DFT results

With PBE+U, we obtain for KNi3F7 (space group No. 74) an atomic volume of 12.7 Å³ per atom. Calculations on ordered In0.25Ga0.75P (space group No. 160) ((0001)-plane biaxial strain: -1.5%) with PET-OMAD-S (machine-learned potential) yield an atomic volume of 20.9 Å³ per atom. Calculations on double perovskite Ba2ScNbO6 (space group Fm-3m) with PET-MAD-S 1.6 (machine-learned potential) yield an atomic volume of 14.0 Å³ per atom. Calculations on MnVO2S2 (space group Pm) (at 8 GPa) with SevenNet-0 (machine-learned potential) (remark: doubtful: it relaxed to a cell whose proportions differ from the given one's by over 8%) yield an atomic volume of 12.8 Å³ per atom. Calculations on NiFe (space group No. 187) with PET-OMat-S (machine-learned potential) yield an atomic volume of 11.2 Å³ per atom. Experimentally, NiFe (P4/mmm) has a volume of 11.49 Å³/atom (diffraction). With DFT (r2SCAN), we obtain for hexagonal Ni2Si an atomic volume of 10.7 Å³ per atom. As measured, it has a volume of 10.51 Å³/atom (diffraction). Calculations on SnGeBi4Te8 (space group No. 12) ((001)-plane biaxial strain: -0.75%) with DFT (PBE) yield an atomic volume of 32.5 Å³ per atom. With DFT (PBE), we obtain for MoPt2Si3 (space group No. 26) (-2.25% uniaxial deformation along [001]) an atomic volume of 14.8 Å³ per atom. As measured, unstrained MoPt2Si3 (Pmc21) has a volume of 14.57 Å³/atom (293 K, diffraction).